Sr2Rh5B4 (Fmmm): calculated and measured properties

Volume. Measurements give 14.64 Å³/atom (diffraction). Calculations give 14.26 Å³/atom with r²SCAN, 14.47 Å³/atom with GGA-PBE and 14.19 Å³/atom with the RPA on the volume (on r2SCAN's orbitals).